Calculated properties

compound & space group & case & method & remark & result & experimental value \\
\hline
BiNi$_{2}$SbO$_{6}$ & P$\bar{1}$ & - & r2SCAN+U+rVV10 & - & energy of formation -1.39 eV/atom & - \\
(20$\bar{1}$)-oriented Sc$_{5}$Se$_{2}$ surface & C2/c & - & r2SCAN meta-GGA & - & work function 3.21 eV & - \\
SbAsSe$_{3}$ & Pnma & - & r2SCAN+rVV10 & - & density 5.46 g/cm³; energy above competing phases 25 meV/atom; cohesive energy 2.98 eV/atom & - \\
MnFe4SiB2 & I4/mcm & - & r2SCAN meta-GGA & - & largest atomic moment 2.58 μB; magnetisation 1.63 T; size of the spin polarisation at Fermi level 18 %; lead of parallel spins over the best other order 53 meV per magnetic atom & MnFe4SiB2 (alloy, tetragonal Cr5B3 type, I4/mcm): saturation moment per atom 1.065 μB (5 K, SQUID magnetometry) \\
IrN2 & P21/c & - & G0W0 from r2SCAN & - & calculated band gap by G0W0 0.95 eV & - \\
C15 CaPt2 & Fd-3m & - & DFT (PBEsol) & - & bulk modulus 152 GPa & - \\
HoAgBi2 & P4/nmm & (001) surface & r2SCAN meta-GGA & - & adsorption energy of O by r2SCAN -1.157 eV; adsorption energy of OOH by r2SCAN 1.66 eV; adsorption energy of O less that of OOH by r2SCAN -2.81 eV & - \\
AgGaTe2 & I-42d & - & r2SCAN+rVV10 & - & net moment 0.00 μB/atom & - \\
PbTiO3 & Amm2 & - & RPA on RPBE's orbitals, for r2SCAN+rVV10's lowest face & - & surface energy by the RPA 1.05 J/m² & - \\
(010)-oriented LaSBr surface & Pbca & - & r2SCAN meta-GGA & - & ionization energy 6.53 eV & - \\
TaRhP & Pnma & (012) surface & r2SCAN meta-GGA & - & surface energy 1.87 J/m2 & - \\
(101)-oriented MnP-type WP surface & - & - & RPBE & on (101), nearest to W & barrier to splitting gaseous CO2 in RPBE 0.445 eV & - \\
Hf$_{5}$Ga$_{3}$ & P6$_{3}$/mcm & - & r2SCAN meta-GGA & - & largest atomic moment 0.16 μB; magnetisation 0.06 T; size of the spin polarisation at Fermi level 0.00 %; lead of parallel spins over the best other order 5 meV per magnetic atom & - \\
La$_{2}$Ge$_{5}$ & Cmmm & - & r2SCAN+rVV10 & - & volume 23.4 Å³/atom & - \\
Cu$_{12}$SbO$_{4}$(PO$_{4}$)$_{3}$ & P3m1 & - & r2SCANh & - & density 5.42 g/cm³; energy above competing phases 160 meV/atom & - \\
δ-TiH$_{2}$ & Fm$\bar{3}$m & - & r2SCAN meta-GGA & - & energy of formation -0.54 eV/atom & formation enthalpy -0.497 eV/atom (cubic, 298 K) \\
(001)-oriented HfNi$_{12}$Ga$_{3}$ surface & P4/mmm & - & r2SCAN meta-GGA & - & surface energy 2.23 J/m2 & - \\
Cu2MgSiTe4 & I-42m & face: (1 0 1) & r2SCAN+rVV10, with faces that a learned potential relaxed and DFT didn't & - & formation energy of a 5 nm particle, from slabs that a learned potential relaxed and DFT didn't -0.204 eV per atom & - \\
CaRh$_{2}$O$_{4}$ & Pnma & - & HSE06 hybrid DFT & - & volume 10.7 Å³/atom & volume 10.48 Å³/atom (diffraction) \\
Mn$_{2}$Pd$_{3}$ & I4/mmm & - & r2SCAN meta-GGA & - & energy of formation -0.48 eV/atom & - \\
BaCd15Be8O24 & P1 & - & r2SCANh & - & energy of formation -1.80 eV/atom & - \\
(001)-oriented KSmGeSe$_{4}$ surface & P2$_{1}$ & - & band alignment in G0W0 (on r2SCAN's bands) & 4f levels left out & ionisation energy by G0W0 5.08 eV; electron affinity by G0W0 1.92 eV; margin for making hydrogen at pH 7 by G0W0 2.11 eV; margin for making oxygen at pH 7 by G0W0 -0.17 eV; limiting margin for splitting neutral water by G0W0 at the most stable face -0.17 eV & - \\
Rb$_{2}$AgVSe$_{4}$ & Fddd & neutral Ag monovacancy, Ag-rich regime & r2SCAN+rVV10 & - & defect formation energy 1.23 eV & - \\
Fe$_{3}$In$_{2}$ & R$\bar{3}$m & - & r2SCAN meta-GGA & - & density 8.08 g/cm³; energy above competing phases 119 meV/atom; cohesive energy 3.64 eV/atom; states at Fermi level 0.67 per eV per atom & - \\
Hf$_{2}$CoIn & Fm$\bar{3}$m & - & r2SCAN+rVV10 & - & calculated band gap 0.00 eV & - \\
Bi$_{4}$CdO$_{8}$ & P$\bar{1}$ & - & r2SCAN meta-GGA & - & volume 16.9 Å³/atom & - \\
Ho$_{2}$Pt$_{9}$Ge$_{3}$ & C2/c & - & r2SCAN meta-GGA & - & energy of formation -0.84 eV/atom & - \\
zinc-blende GaSb & - & - & r2SCAN+rVV10 & - & elongation of the equilibrium shape 1; flatness of the equilibrium shape 1; mean surface energy of the equilibrium shape 0.715 J/m²; formation energy of a 5 nm particle -0.046 eV per atom; sphericity of the equilibrium shape 0.95 & - \\
orthorhombic BiSbSe$_{3}$ & - & Bi-on-Se antisite & the study of a defect in HSE06 (with r2SCAN+rVV10's lattice and size correction) & - & defect's donor level by HSE06, below the conduction-band bottom 0.63 eV; defect's acceptor level by HSE06, above the valence-band top 0.81 eV; defect's deepest level by HSE06, from the nearer band edge 0.63 eV & - \\
BaMg$_{7}$Zn$_{4}$O$_{12}$ & P3m1 & - & r2SCANh & - & energy of formation -2.30 eV/atom & - \\
(100)-oriented CrTaO$_{4}$ surface & I4$_{1}$md & - & r2SCAN meta-GGA & - & surface energy 1.15 J/m2 & - \\
Mn$_{16}$Rh$_{15}$HgSi$_{16}$ & Cm & - & r2SCAN meta-GGA & - & energy of formation -0.65 eV/atom & - \\